Compound	Symmetry	Case	Method	Remark	Result	expt.
orthorhombic RbKAl₂F₈	Cmmm	-	rVV10	-	lowest zone-center optical phonon frequency (negative if imaginary) -39.65 cm-1	-
BiHgS$_2$	P3m1	-	PET-OMAD-S (machine-learned potential)	-	lowest zone-center optical phonon frequency (negative if imaginary) 19.24 cm-1	-
Na3As-type sodium antimonide	-	+1.6% equibiaxial strain in (0001), other strain components zero	DFT-PBE	-	lowest zone-center optical phonon frequency (negative if imaginary) 48.37 cm-1	-
AlInO$_3$	P6$_3$/mmc	+2% equibiaxial strain in (10$\bar{1}$0), other strain components zero	DFT (r2SCAN)	-	lowest zone-center optical phonon frequency (negative if imaginary) 92.12 cm-1	-
Mo$_2$Nb	P$\bar{3}$m1	under biaxial strain of +1.2% in the (0001) plane	DFT (r2SCAN)	-	lowest zone-center optical phonon frequency (negative if imaginary) 194.1 cm-1	-
Cu4ICl3	P-43m	-3% biaxial strain in the (111) plane	DFT (r2SCAN)	doubtful: the differences between the cells may be largely numerical noise or rounding	lowest zone-center optical phonon frequency (negative if imaginary) 22.62 cm-1	-
Al$_2$InO$_6$Sc	R3	-	SevenNet-0 (machine-learned potential)	-	lowest zone-center optical phonon frequency (negative if imaginary) 160.1 cm-1	-
NbRu	P4/mmm	at 12 GPa	PET-OMat-S (machine-learned potential)	-	lowest zone-center optical phonon frequency (negative if imaginary) 171.1 cm-1	-
O$_2$PbSnTe	I4mm	-	SevenNet-0 (machine-learned potential)	-	lowest zone-center optical phonon frequency (negative if imaginary) -44.51 cm-1	-
silicon diselenide	P3$_1$21	under biaxial strain of -1% in the (0001) plane	PET-OMat-S+D3(BJ) (machine-learned potential)	-	lowest zone-center optical phonon frequency (negative if imaginary) 32.78 cm-1	-
germanium monosulfide	-	two-dimensional crystal, +1% in-plane biaxial strain	PET-OMat-S (machine-learned potential)	-	lowest zone-center optical phonon frequency (negative if imaginary) 89.23 cm-1	-
PZT 50/50	Amm2	-	DFT-PBEsol	-	lowest zone-center optical phonon frequency (negative if imaginary) -57.46 cm-1; direction-averaged optical dielectric constant 6.674; mean long-wavelength refractive index 2.583	PbZr0.5Ti0.5O3 (alloy, P4mm): refractive index = 2.54 (film, ellipsometry at 633 nm); PbZr0.5Ti0.5O3 (perovskite, P4mm): electronic permittivity = 5.64 (film, spectroscopic ellipsometry)
InTe	Fm-3m	-3.6% biaxial strain in the (001) plane, other dimensions held	PET-OMat-S (machine-learned potential)	-	lowest zone-center optical phonon frequency (negative if imaginary) 55.37 cm-1	-
hexagonal close-packed cadmium	-	under biaxial strain of +1% in the (0001) plane	MACE-MPA-0 (machine-learned potential)	-	lowest zone-center optical phonon frequency (negative if imaginary) 31.49 cm-1	-
Ag$_2$Br$_2$ClIIn$_2$	P4mm	-	DFT-PBE	-	lowest zone-center optical phonon frequency (negative if imaginary) 11.53 cm-1; direction-averaged optical dielectric constant 4.570	-
CSiTi$_2$	R$\bar{3}$m	-	DFT-PBEsol	-	lowest zone-center optical phonon frequency (negative if imaginary) 201.0 cm-1	-